Computed values

calcium scandium rhodium boride Ca2ScRh5B2 (space group No. 127) / r²SCAN / mean atoms-in-molecules (AIM) basin volume for Ca: 11.5 Å3 / mean atoms-in-molecules (AIM) basin volume for Sc: 10.4 Å3 / mean atoms-in-molecules (AIM) basin volume for Rh: 19.4 Å3 / mean atoms-in-molecules (AIM) basin volume for B: 7.8 Å3
Y2Ag intermetallic (space group No. 62) / r²SCAN / L*: 77 / CIELAB a*: 1 / CIE b*: 8 / metric chroma C*ab: 8
TiTeSe4 (space group C2/m) / r2SCAN+rVV10 / electric field gradient Vzz at Ti: -0.86 ×10²¹ V/m² / asymmetry parameter η of the Ti EFG tensor: 0.81 / magnitude of the Ti quadrupole coupling constant: 5.13 MHz / highest pure quadrupole resonance frequency of titanium: 1.02 MHz / electric field gradient Vzz at Te: 7.26 ×10²¹ V/m² / asymmetry parameter η of the Te EFG tensor: 0.08
Ca5PdPt2 intermetallic (space group No. 140) / r²SCAN / rigidity modulus: 19.2 GPa / Young's modulus (Y): 50.5 GPa / Poisson's ratio ν: 0.32 / crystal density: 5.61 g/cm^3 / bulk modulus −V(∂P/∂V): 46.0 GPa / universal elastic anisotropy index: 0.26
Ba2AuZn intermetallic (space group No. 123) / r²SCAN / imaginary part of the interband dielectric function at 3 eV: 3.4 / imaginary part of the interband dielectric function at 5 eV: 4.1
La2Pd3Au intermetallic (space group No. 69) / r²SCAN / unscreened free-carrier plasma energy ħω_p: 3.59 eV / smallest principal value of unscreened ħω_p: 3.15 eV / ħω of the lowest plasmon: 10.00 eV / solar energy absorption of an opaque layer: 48 % / visible light transmission (VLT) through a 10 nm film: 28 % / width of the energy range where the principal components of Re ε differ in sign: 0.00 eV
rubidium magnesium cadmium antimonide RbMgCd3Sb3 (space group No. 25) / r2SCAN+rVV10 / minimum cadmium–antimony bond distance d_min: 2.84 Å / minimum magnesium–antimony bond distance d_min: 2.85 Å / minimum rubidium–antimony bond distance d_min: 3.92 Å
ScTiRh intermetallic (space group No. 129) / r²SCAN / rigidity modulus: 60.5 GPa / Young's modulus (Y): 156 GPa / Poisson's ratio ν: 0.29 / crystal density: 6.33 g/cm^3 / bulk modulus −V(∂P/∂V): 122 GPa / universal elastic anisotropy index: 0.12
MgNbPd4 intermetallic (space group No. 12) / r²SCAN / formation energy from the elements: -0.46 eV/atom
TlH2Cl3 (space group No. 15) / r²SCAN / CBM effective mass: 0.80 m₀
ScPd2Si2 (space group P4/nmm) / r²SCAN / reflectance trough wavelength: 500 nm / dip reflectance: 45 %
Ca2IrIn8 intermetallic (space group No. 123) / r²SCAN (remark: metallic, and in good metals electrons carry most of the heat) / Pugh's ductility index (B/G): 1.74 / longitudinal sound velocity: 3.67 km/s / sound velocity vT (shear mode): 2.09 km/s / average sound velocity: 2.33 km/s / Debye temperature θD: 240 K / glass limit of κ_lat: 0.52 W/(m K)
WLa3O6Cl3 (space group No. 176) / HSE / calculated band gap Eg: 4.56 eV; vs experiment: optical gap = 3.84 eV (powder, diffuse reflectance)
strontium scandium rhodium antimonide Sr2ScRh4Sb3 (space group No. 115) / r²SCAN / Re(ε) at 633 nm: 3.1 / imaginary part of the relative permittivity at 633 nm: 11
RaY2CoO5 (space group Immm) / r2SCAN+U shifted to the HSE06 gap / n (E ∥ a, λ = 589 nm): 2.09 / refractive index nb at 589 nm: 2.06 / real part of the refractive index for E ∥ c at 589 nm: 2.08
ZrTaMo intermetallic (space group No. 74) / r²SCAN / imaginary part of the interband dielectric function at 0.5 eV: 71 / imaginary part of the interband dielectric function at 0.75 eV: 52 / imaginary part of the interband dielectric function at 1 eV: 40 / imaginary part of the interband dielectric function at 1.25 eV: 36 / imaginary part of the interband dielectric function at 1.5 eV: 32 / imaginary part of the interband dielectric function at 2 eV: 35
TiPtAl intermetallic (space group No. 189) / r²SCAN / minimum platinum–aluminum bond distance d_min: 2.53 Å / minimum titanium–platinum bond distance d_min: 2.73 Å
zirconium molybdenum germanide ZrMoGe (space group No. 62) / r²SCAN / absorption cross section per particle volume (C_abs/V) for a small sphere immersed in water, 400 to 700 nm: 11 μm²/μm³ / absorption cross section per particle volume (C_abs/V) for a small sphere immersed in water, 700 to 1350 nm: 5.0 μm²/μm³
MgSnGe2O6 (space group C2/c) / HSE / calculated band gap Eg: 3.05 eV
monoclinic disilver carbonate / r²SCAN / cell volume per atom: 12.5 Å³/atom; vs experiment: volume = 12.57 Å³/atom (diffraction)
Ni5IrZn2 intermetallic (space group No. 2) / r²SCAN / minimum nickel–zinc bond distance d_min: 2.48 Å / minimum Ni–Ni interatomic distance: 2.49 Å / minimum nickel–iridium bond distance d_min: 2.50 Å
LaOs4As12 (space group Im-3) / r²SCAN / rigidity modulus: 90.2 GPa / Young's modulus (Y): 224 GPa / Poisson's ratio ν: 0.24 / crystal density: 9.47 g/cm^3 / bulk modulus −V(∂P/∂V): 145 GPa / universal elastic anisotropy index: 0.05
La2RhAgBi4 intermetallic (space group No. 115) / r2SCAN+rVV10 / mean atoms-in-molecules (AIM) basin volume for La: 23.3 Å3 / mean atoms-in-molecules (AIM) basin volume for Rh: 21.8 Å3 / mean atoms-in-molecules (AIM) basin volume for Ag: 19.5 Å3 / mean atoms-in-molecules (AIM) basin volume for Bi: 32.6 Å3
barium calcium gallium germanide BaCaGaGe (space group No. 38) / r²SCAN / formation energy from the elements: -0.62 eV/atom
Ag6Br5F (space group P3m1) / r2SCAN+rVV10 / minimum silver–fluorine bond distance d_min: 2.30 Å / minimum silver–bromine bond distance d_min: 2.65 Å
NbP2Se8 (space group No. 118) / r2SCAN+rVV10 shifted to the HSE06 gap / ordinary refractive index at 589 nm: 3.16 / real part of the refractive index for E ∥ c at 589 nm: 2.76
Sr2CaAl intermetallic (space group No. 123) / r²SCAN / width of the energy range where the principal components of Re ε differ in sign: 0.00 eV / mean ε2 over 800–2500 nm (interband only, no Drude term): 34
Ga2Te5 (digallium pentatelluride) (space group No. 36) / r2SCAN+rVV10 shifted to the HSE06 gap / calculated excess of the optical onset over the energy gap: 0.12 eV / E_onset (direct absorption, α = 10/μm): 1.67 eV / linear absorption coefficient (direct transitions, 589 nm): 23 per μm / photovoltaic efficiency limit of a 0.5 μm film from direct optical transitions: 29.5 %
Mn2GeSe4 (space group I-42m) / r2SCAN+rVV10 / m* of holes parallel to the (001) plane: 2.9 m₀ / hole effective mass along c: 4.1 m₀
C24H20N2O10 (space group No. 1) / r2SCAN+rVV10 / DOS effective mass md* of the conduction band: 5.8 m₀ / electron effective density of states (Nc) at room temperature: 3.5e+20 cm^-3 / spacing of the two lowest CBs: 0.14 eV / effective mass of a hole (m*h): 23 m₀ / hole DOS mass mdh: 12 m₀ / valence-band effective DOS at room temperature: 9.9e+20 cm^-3
Ba3Sb2P (space group No. 189) / r2SCAN+rVV10 / energy offset between the first and second valence bands: 0.00 eV
La6GeAs2S3 (space group No. 12) / r2SCAN+rVV10 / minimum lanthanum–germanium bond distance d_min: 3.01 Å / minimum lanthanum–sulfur bond distance d_min: 3.01 Å / minimum lanthanum–arsenic bond distance d_min: 3.02 Å